Computed values

1. (110)-oriented Heusler VMn2Al surface [Fm-3m], 6.1 Å thick: DFT-PBEsol (remark: doubtful) workfunction 4.92 eV
2. SrCd [Pm-3m], (110) surface, 16.9 Å film: DFT-PBEsol workfunction 2.90 eV
3. (010)-oriented orthorhombic ZrMo2N3 surface [Cmc2_1], 15.0 Å thick: DFT-PBEsol workfunction 4.09 eV
4. tetragonal SnCuO2 [P4mm], atomically thin sheet, number of layers: 3: PBE+U workfunction 5.10 eV
5. (010)-oriented orthorhombic WMoC surface [Pna2_1], 6.1 Å thick: DFT-r2SCAN workfunction 4.25 eV
6. (100)-oriented tetragonal HgIn2 surface [I4/mmm], 5.1 Å thick: DFT-PBE workfunction 3.64 eV
7. ordered PtGe0.5Si0.5, thin film exposing the (100) face, ~7 Å slab cut parallel to {110} of the tetragonal parent structure, with Ta occupying the outermost Ge sites: DFT-PBE workfunction 4.58 eV
8. WTe2, neutral W vacancy in a sheet, calculated in a cell of 36 atoms: DFT (LDA) workfunction 4.43 eV
9. YGa2, thin film exposing the (11-20) face, roughly 8 Å in thickness, outermost Ga sites occupied by B: DFT-PBE workfunction 2.97 eV
10. (0001)-oriented A7 Sb surface, 18.4 Å thick: PBE+D4 workfunction 4.25 eV; vs lab value: Sb (R-3m): work function = 4.56 eV (mean of literature values, surface cleanliness less certain)
11. ZrTi4N5 [Immm], (001) surface, 15.2 Å film: DFT-PBEsol workfunction 3.07 eV
12. monoclinic VSnS4 [C2/m], atomically thin sheet, 1-layer slab: PBE+D3(BJ) workfunction 5.94 eV
13. NiCu3 [R-3m], (11-20) surface, 7.4 Å film: DFT-r2SCAN workfunction 4.36 eV
14. rhombohedral ScSbSe2Te [R3m], atomically thin sheet, number of layers: 2: PBE+D3(BJ) (remark: doubtful) workfunction 3.82 eV
15. WSSe, substitutional P on the Se site in a sheet, sublattice concentration 1/12: DFT-PBEsol (remark: doubtful) workfunction 5.86 eV
16. HfSTe, Bi substituting for Te in a sheet, 1 in 12: DFT-PBEsol (remark: doubtful) workfunction 4.76 eV
17. (100)-oriented orthorhombic PdSe2 surface, 6.3 Å thick: DFT-PBE workfunction 5.12 eV; vs lab value: PdSe2 (puckered pentagonal layered, Pbca): work function = 4.88 eV (film, 20 layers, Kelvin probe force microscopy)
18. (100)-oriented tetragonal YPt2Si2 surface [P4/nmm], 4.2 Å thick: DFT-PBEsol workfunction 4.40 eV
19. (100)-oriented monoclinic Fe4Ni surface [C2/m], 5.7 Å thick: DFT-PBEsol workfunction 4.22 eV
20. (100)-oriented orthorhombic CoB surface [Pnma], 5.1 Å thick: DFT (LDA) workfunction 4.34 eV
21. (010)-oriented orthorhombic W5Mo surface [Cmmm], 6.8 Å thick: rSCAN workfunction 4.98 eV
22. Co2Pd, thin film exposing the (110) face, approximately 7 Å thick, {100} in cubic notation, with copper replacing the outermost palladium: rVV10 workfunction 4.91 eV
23. (11-20)-oriented hexagonal CoAl surface [P-6m2], 5.4 Å thick: DFT-PBEsol workfunction 4.20 eV
24. (111)-oriented cubic Mo surface [Im-3m], 5.5 Å thick: DFT-PBE workfunction 3.98 eV; vs lab value: work function = 4.37 eV (single crystal, (111) face, recommended from several methods)
25. AgTiGe [P-62m], (10-10) surface, 11.7 Å film: DFT-PBE workfunction 3.85 eV
26. (110)-oriented tetragonal MgCu surface [P4mm], 4.4 Å thick: DFT-PBEsol workfunction 3.73 eV
27. (11-20)-oriented rhombohedral TiBi2AlO6 surface [R-3], 8.3 Å thick: DFT-PBE workfunction 4.21 eV
28. LiNiO2 [I41/amd], (001) surface, 8.3 Å film: DFT-r2SCAN workfunction 4.94 eV
29. Sc2In, thin film exposing the (10-10) face, with a thickness of about 9 Å: DFT-PBEsol workfunction 3.77 eV
30. TiS3, neutral S vacancy (4-fold site) in a sheet, 32-atom cell: DFT-PBEsol (remark: doubtful) workfunction 5.02 eV
31. (100)-oriented orthorhombic La3Pb7 surface [Cmmm], 9.5 Å thick: DFT-r2SCAN workfunction 3.49 eV
32. Zr3Te4S2, atomically thin sheet: DFT-PBEsol workfunction 5.03 eV